formula	space group	case	functional	remark	result	experimental value
tetragonal LiZn	P4/mmm, #123	-	DFT-PBE	without LO-TO splitting	highest zone-center phonon 330 cm⁻¹	-
tetragonal Pb2HfNbO6	P4/mmm, #123	-1.5% biaxial strain in the (001) plane	optB88-vdW	doubtful	energy relative to the unstrained cell 6.992 meV/atom	-
HfTaC2	P4/mmm	-	PET-OMat-S (machine-learned potential)	-	formation energy -0.9 eV per atom	-
tetragonal LaNi2Sn2	I4/mmm, #139	-	DFT-r2SCAN	-	lattice constant a 4.466 Å; lattice constant c 10.44 Å; density 7.872 g/cm³; mean distance to the nearest neighbour 2.698 Å	a = 4.461, c = 10.19 Å (CeAl2Ga2 type)
orthorhombic In2GaPAs2	Immm, #71	at 4 GPa	DFT-PBEsol	-	longest distance from In to its first shell of neighbours 2.816 Å; change in volume -4.505 %	-
Zn2TiSnO6	R3	+1.5% uniaxial strain along [0001], other dimensions held	vdW-DF2	-	electron effective mass 1.25 electron masses	-
rhombohedral K4PtNi	R-3m, #166	-	DFT-PBEsol	-	lattice constant a 5.326 Å; lattice constant c 26.34 Å; density 3.159 g/cm³; mean distance to the nearest neighbour 3.235 Å; shortest distance from Ni to its first shell of neighbours 3.292 Å; longest distance from Ni to its first shell of neighbours 3.365 Å	-
monoclinic ZrTi2N3	C2/m, #12	+2.4% biaxial strain in the (010) plane	DFT-PBEsol	-	density of states within about 0.4 eV of the Fermi level 0.406 states/eV per atom; energy relative to the unstrained cell 19.18 meV/atom; mean in-plane stress, positive in tension 12.19 GPa	-
monoclinic Ba2Sb2O5	P21/c, #14	+2% biaxial strain in the (001) plane, other dimensions held	PBEsol+D3(BJ)	doubtful	hole mass (harmonic mean over directions) 1.355 m_e	-
trigonal GeSi4C4Sn	P3m1, #156	-	DFT-PBE	-	density of states within about 0.2 eV of the Fermi level 0.141 states/eV per atom	-
monoclinic CsRbBi2F8	P2/m, #10	+0.5% biaxial strain in the (010) plane	r2SCAN+D4	-	calculated band gap 5.1 eV	-
trigonal TiVS4	P-3m1, #164	-	PBE+D3(BJ)	without LO-TO splitting	highest zone-center phonon 424 cm⁻¹	-
hexagonal CsTiBr3	P63/mmc, #194	+3% biaxial strain in the (0001) plane	PET-OMat-S (machine-learned potential)	-	energy relative to the unstrained cell 4.011 meV/atom; mean in-plane stress, positive in tension 0.593 GPa	-
trigonal Hf2RuN3	P-3m1, #164	-	LAK	doubtful: it includes the strain energy of another functional's geometry	formation energy -1.1 eV per atom	-
monoclinic K4Na4SiGe3As8	C2, #5	-1.2% biaxial strain in the (001) plane	PBE0@PBE	-	calculated band gap 2.1 eV	-
rhombohedral ordered Zr0.5Ti0.5N	R-3m, #166	-2.4% biaxial strain in the (0001) plane	DFT-PBE	-	volume 11 Å³ per atom	-
tetragonal CoZnTe2	P-4m2, #115	-	DFT-r2SCAN	-	calculated band gap 0.9 eV	-
Na2PtH4	I4/mmm	-	DFT (LDA)	-	calculated band gap 1.9 eV	-
Al2O3	Pna21	-	DFT (LDA)	-	calculated band gap 4.7 eV	Al2O3 (R-3c): band gap 9.57 eV (at an unstated temperature, by vacuum ultraviolet spectroscopy)
orthorhombic HfGe2NbO8	C222, #21	+1.2% uniaxial strain along [010]	DFT-PBE	-	volume 13 Å³ per atom	-
orthorhombic GeS	Cmcm, #63	-	revPBE	doubtful: it includes the strain energy of another functional's geometry	formation energy -0.2 eV per atom	GeS (orthorhombic, Pnma): formation enthalpy -69 kJ/mol, or -0.358 eV/atom
orthorhombic BaGa2Al2	Imm2, #44	-	DFT-PBE	-	volume 24 Å³ per atom	-
Ga2AlSb3	Imm2	-	MACE-MPA-0 (machine-learned potential)	-	shear modulus (Hill average) 25.70 GPa; Young's modulus (Hill average) 65.98 GPa	-
Ba2ZrTiO6	P4mm	-	DFT-PBEsol	-	calculated band gap 2.3 eV	Ba2ZrTiO6 (alloy, Pm-3m): band gap 3.3 eV (diffuse reflectance)
orthorhombic MoAg	Cmmm, #65	+0.8% biaxial strain in the (001) plane	PET-OMat-S (machine-learned potential)	-	volume 16 Å³ per atom	-
trigonal YScAlN3	P3m1, #156	-0.8% biaxial strain in the (10-10) plane	PET-MAD-S 1.6 (machine-learned potential)	-	energy relative to the unstrained cell 1.692 meV/atom; mean in-plane stress, positive in tension -3.124 GPa	-
monoclinic YAlN2	C2/m, #12	-	PET-MAD-S 1.6 (machine-learned potential)	-	shear modulus (Hill average) 99.19 GPa; Young's modulus (Hill average) 238.6 GPa; Poisson's ratio (Hill average) 0.203; longitudinal speed of sound in a polycrystal 7.422 km/s; transverse speed of sound in a polycrystal 4.532 km/s; elastic Debye temperature 644.3 K	-
monoclinic InGaAsSb	Pm, #6	-1.5% biaxial strain in the (010) plane	DFT (LDA)	doubtful: the gap is so narrow that the bands may be crossed or inverted	calculated smallest direct gap 0.051 eV	-
WReO6	P4/mmm	at 2.5 GPa	PET-MAD-S 1.6 (machine-learned potential)	-	volume 13 Å³ per atom	-
monoclinic Li3Co3VO8	C2/m, #12	-	PBE+U	-	largest spin moment on one atom 0.980 μB	-
CoCd5O6	P3m1	-	DFT (LDA)	doubtful: it includes the strain energy of another functional's geometry	formation energy -1.0 eV per atom	-
monoclinic ordered Mg0.8Zn0.2S	C2/m, #12	-	DFT-PBE	-	density 3.047 g/cm³; mean distance to the nearest neighbour 2.587 Å; lattice constant a 12.19 Å; lattice constant b 3.679 Å; lattice constant c 9.007 Å; β of the conventional cell 119.4 °	-